Simulation summary

We ran DFT (PBE) on 4H-ZnS (ε_biax = -3% in the (0001) plane) and found that its volume is 19.3 Å³ per atom. As measured, unstrained ZnS (4-layer polytype, P63mc) has a volume of 19.81 Å³/atom (diffraction).
We ran SevenNet-0 (machine-learned potential) on Zn2SeTe [P3m1] and found that its volume is 26.6 Å³ per atom.
We ran DFT (PBEsol) on InRbS2 [No. 122] and found that its volume is 29.6 Å³ per atom. In the lab, InRbS2 (C2/c) shows a volume of 29.33 Å³/atom (diffraction).
When GaVO4 [Cmmm] is calculated with vdW-DF-C09, the mean electron mass is 0.71 electron masses.
When rutile TiO2 [P42/mnm] (+4.5% shear strain between [100] and [001]) is calculated with Buckingham (force field), the energy relative to the unstrained cell is 7.853 meV/atom and the shear stress is 5.514 GPa.
We ran DFT (PBE) on ordered In0.5Ga0.5Te [No. 23] (ε_biax = +2% in the (010) plane) and found that its volume is 31.9 Å³ per atom.
We ran MACE-MPA-0 (machine-learned potential) on AgCu2Al [F-43m] and found that its elastic constant C11 is 112.2 GPa, its elastic constant C12 is 115.2 GPa and its elastic constant C44 is 64.72 GPa.
We ran DFT (PBEsol) on AlScLa2O6 [No. 148] (ε_biax = +1.6% in the (0001) plane, all other strains zero) and found that its computed smallest direct gap is 4.285 eV.
We ran DFT (PBEsol) on tetragonal TiBaO3 [No. 99] (+5.4% [110]/[001] shear strain) (remark: doubtful: the cells may differ in a second way, such as a distortion that only some of them made, so their differences needn't come from the stated change) and found that its energy relative to the unstrained cell is 10.88 meV/atom and its shear stress is 5.625 GPa.
We ran HSE03 on VWS2Te2 [No. 156] (ε_biax = +4.5% in the (0001) plane) and found that its computed band gap is 0.00 eV.
When corundum-type In2O3 (ε_biax = -1% in the (11-20) plane) is calculated with DFT (PBEsol), the lattice constant a is 5.490 Å, the lattice constant c is 14.40 Å, the density is 7.287 g/cm³, the mean distance to the nearest neighbour is 2.122 Å, the shortest distance from In to its first shell of neighbours is 2.122 Å and the longest distance from In to its first shell of neighbours is 2.263 Å. Experiment gives unstrained In2O3 (corundum type, R-3c) a = 5.49, c = 14.52 Å. Experiment gives unstrained In2O3 (α, corundum, R-3c) a density of 7.3115 g/cm³.
We ran MACE-MPA-0 (machine-learned potential) on Bi2ScAlO6 [P4/mmm] and found that its lowest optical phonon at the zone centre (negative if imaginary) is -212.0 cm⁻¹.
When NaI [No. 225] (ε_biax = +1.2% in the (001) plane) is calculated with DFT (PBEsol), the density is 3.740 g/cm³, the mean distance to the nearest neighbour is 3.181 Å, the shortest distance from I to its first shell of neighbours is 3.181 Å, the longest distance from I to its first shell of neighbours is 3.235 Å and the strain normal to the (001) plane is -0.485 %. As measured, unstrained NaI (NaCl type, Fm-3m) has a density of 3.667 g/cm³ (293 K, X-ray).
When ordered Al0.5Ga0.5P0.75As0.25 [No. 6] (uniaxially strained by -1.6% along [100]) is calculated with GFN1-xTB (tight binding), the volume is 21.8 Å³ per atom.
When ordered PtNiGe0.5Si1.5 [No. 6] is calculated with PET-OMat-S (machine-learned potential), the bulk modulus is 160 GPa.
When ordered Si0.5Sn0.5 [No. 225] is calculated with DFT (r2SCAN) (remark: doubtful), the energy relative to the Amm2 structure is -8.44 meV/atom.